Computed values

C16H6S6 (space group C2/c), at 0.5 GPa by r2SCAN+D4 -> mean atomic volume 12.2 Å³ per atom; vs experimental value: C16H6S6 (C2/c) at ambient pressure: volume 12.73 Å³/atom (160 K, diffraction)
Mg2HgZnS4 (space group R3m) by MACE-MPA-0 (machine-learned potential) -> bulk modulus B 56 GPa